{"compound": "tetragonal Si₅C", "space_group": "I-4m2", "system": "+1.5% biaxial strain parallel to (001)", "method": "WC", "density of states within about 0.2 eV of the Fermi energy [states/eV per atom]": 0.046}
{"compound": "monoclinic HgCd₂STe₂", "space_group": "Cm", "method": "r²SCAN", "formation energy per atom [eV/atom]": -0.5}
{"compound": "rhombohedral Mg₂Cd₃STe₄", "space_group": "R3m", "method": "r²SCAN", "cell volume per atom [Å^3/atom]": 32}
{"compound": "monoclinic Sn₂Ge₂STe₃", "space_group": "Pm", "method": "DFT-LDA", "formation energy per atom [eV/atom]": -0.2}
{"compound": "hexagonal Cu₂Hf", "space_group": "P6/mmm", "system": "+1.5% biaxial strain parallel to (0001)", "method": "GGA-PBEsol", "remark": "doubtful", "total energy per atom referenced to zero strain [meV per atom]": 4.551}
{"compound": "orthorhombic CoSi", "space_group": "Immm", "system": "[010], [001] shear strain component = +2.25%", "experiment": "unstrained CoSi (B20 cubic, P213): highest zone-centre phonon 423.4 cm⁻¹ (single crystal, 40 K, inelastic neutron scattering)", "method": "GGA-PBEsol", "remark": "without LO-TO splitting", "highest phonon wavenumber at q = 0 (without LO–TO splitting) [cm⁻¹]": 522}
{"compound": "trigonal ZnBaPH", "space_group": "P3m1", "method": "TASK", "electron effective mass [m0]": 0.22}
{"compound": "TiP-type HfP", "method": "r²SCAN", "formation energy per atom [eV/atom]": -1.4}
{"compound": "triclinic KYNa₂I₅Br", "space_group": "P1", "system": "lattice parameters set to Na₂YAgI₅Br values", "method": "revM06", "theoretical direct gap E_g,dir [eV]": 6.194}
{"compound": "tetragonal Ag₂Ti", "space_group": "I4/mmm", "method": "AM05", "density of states within about 0.2 eV of the Fermi energy [states/eV per atom]": 0.704, "average electron speed at the Fermi level [10⁵ m/s]": 2.213, "spin polarization P close to the Fermi level [%]": 10.82, "max. atomic spin moment m_s [μB]": 0.373}
{"compound": "tetragonal ZnIr₃", "space_group": "P4/mmm", "method": "MN12-SX", "density of states within about 0.2 eV of the Fermi energy [states/eV per atom]": 0.461, "average electron speed at the Fermi level [10⁵ m/s]": 7.345}
{"compound": "rock-salt ScSe", "space_group": "Fm-3m", "system": "-0.75% biaxial strain parallel to (110)", "method": "WC+SOC", "density of states within about 0.2 eV of the Fermi energy [states/eV per atom]": 0.623, "average electron speed at the Fermi level [10⁵ m/s]": 6.401}
{"compound": "monoclinic Cd₂Pb₄SeS₃Te₂", "space_group": "Cm", "method": "r²SCAN", "mass density [g/cm^3]": 7.473, "average nearest-neighbor distance [Å]": 2.919, "lattice parameter a [Å]": 22.24, "cell length b [Å]": 4.261, "cell parameter along the c axis [Å]": 7.371, "conventional unit-cell parameter β [degrees]": 109.3}
{"compound": "monoclinic Zn₁₀PtPd", "space_group": "C2/m", "method": "rev-vdW-DF2", "remark": "doubtful: it includes the strain energy of another functional's geometry", "mixing energy relative to PdZn₅ and PtZn₅ in the Cmmm structure [meV per atom]": -0.403}
{"compound": "tetragonal Al₃MgSr", "space_group": "I-4m2", "method": "HSE12", "incompressibility [GPa]": 52}
{"compound": "trigonal Pb₂SiGe₂C", "space_group": "P3m1", "method": "GGA-PBEsol", "stiffness matrix element C33 [GPa]": 113.0, "stiffness matrix element C44 [GPa]": 23.49, "highest zone-center phonon frequency of the computed cell [cm⁻¹]": 571.4, "ν_VRH": 0.302, "longitudinal wave velocity of the polycrystalline aggregate [km/s]": 3.724, "transverse wave speed c_T in a polycrystalline solid [km/s]": 1.984}
{"compound": "tetragonal GeS₂", "space_group": "I-42d", "system": "under 4 GPa", "experiment": "GeS2 (amorphous) at ambient pressure: optical gap 3.07 eV", "method": "evGW@r2SCAN", "theoretical electronic band gap [eV]": 3.9}
{"compound": "alpha-PbO₂", "system": "-0.5% uniaxial deformation along [100]", "experiment": "unstrained PbO2 (P42/mnm): highest zone-centre phonon 653 cm⁻¹ (Raman)", "method": "PET-OMAD-S+D3(BJ) (machine-learned potential)", "remark": "without LO-TO splitting", "highest phonon wavenumber at q = 0 (without LO–TO splitting) [cm⁻¹]": 602}
{"compound": "orthorhombic Rh₂ScSi₂", "space_group": "Fmmm", "method": "PET-OMat-S (machine-learned potential)", "cell volume per atom [Å^3/atom]": 16}
{"compound": "monoclinic Al₃V₂", "space_group": "C2/m", "system": "+2% [001] uniaxial strain, lateral dimensions fixed", "method": "DFT-LDA", "density of states within about 0.2 eV of the Fermi energy [states/eV per atom]": 0.431}
{"compound": "L1₁-ordered CuPt", "method": "r²SCAN", "ab-plane ρ × λ [10⁻¹⁶ Ω m²]": 6.757, "ρλ along the c-axis [10⁻¹⁶ Ω m²]": 15.31}
{"compound": "tetragonal In₃Ru", "space_group": "P4₂/mnm", "method": "PET-OMat-S (machine-learned potential)", "cell volume per atom [Å^3/atom]": 23}
{"compound": "orthorhombic LiAg₅", "space_group": "Pmmm", "method": "GAM", "remark": "doubtful: it relaxed to a cell whose proportions differ from the given one's by over 8%", "cell volume per atom [Å^3/atom]": 19}
{"compound": "tetragonal Cd₅STe₄", "space_group": "I-4m2", "method": "PET-OMAD-S (machine-learned potential)", "remark": "without LO-TO splitting", "highest phonon wavenumber at q = 0 (without LO–TO splitting) [cm⁻¹]": 231}
{"compound": "Sc2V2O7", "space_group": "C2/m", "method": "PBEsol+SOC", "max. atomic spin moment m_s [μB]": 0.959, "largest single-atom μ_orb (magnitude) [μB]": 0.022}
{"compound": "beta-Sn", "system": "+2% biaxial strain in (110), no Poisson relaxation", "method": "PET-OMAD-S (machine-learned potential)", "total energy per atom referenced to zero strain [meV per atom]": 7.690, "average in-plane normal stress (+ tensile, − compressive) [GPa]": 2.204}
{"compound": "monoclinic TlHSe", "space_group": "Pm", "method": "PET-OMat-S (machine-learned potential)", "remark": "doubtful: it includes the strain energy of another functional's geometry", "formation energy per atom [eV/atom]": -0.2}
{"compound": "TiV2Mo", "space_group": "F-43m", "method": "GGA-PBEsol", "density of states within about 0.2 eV of the Fermi energy [states/eV per atom]": 1.764, "average electron speed at the Fermi level [10⁵ m/s]": 3.618, "free-carrier plasma energy averaged over all directions [eV]": 7.460, "product of resistivity and electron mean free path, averaged over directions [10⁻¹⁶ Ω m²]": 3.880}
{"compound": "BaMgSe2", "space_group": "R3m", "method": "DFT-LDA", "theoretical direct gap E_g,dir [eV]": 1.775}
{"compound": "trigonal GaPd₃Mg₂", "space_group": "P-3m1", "method": "r²SCAN", "density of states within about 0.2 eV of the Fermi energy [states/eV per atom]": 0.371, "free-carrier plasma energy averaged over all directions [eV]": 7.207, "intraband plasma energy for polarisation parallel to the basal plane [eV]": 7.309, "bare c-axis plasma frequency ω_p,c [eV]": 7.000, "product of resistivity and electron mean free path, averaged over directions [10⁻¹⁶ Ω m²]": 8.855, "ab-plane ρ × λ [10⁻¹⁶ Ω m²]": 8.551}
{"compound": "hexagonal MnCoGe", "space_group": "P63/mmc", "system": "+3% uniaxial strain along [11-20]", "method": "SevenNet-0 (machine-learned potential)", "lowest optical-branch frequency at the BZ center (negative for an imaginary mode) [cm⁻¹]": -73.00}
{"compound": "monoclinic Sn₂ReTiS₈", "space_group": "C2/m", "system": "lattice parameters set to ZrReSn₂S₈ values", "method": "r²SCAN", "lowest optical-branch frequency at the BZ center (negative for an imaginary mode) [cm⁻¹]": -81.49}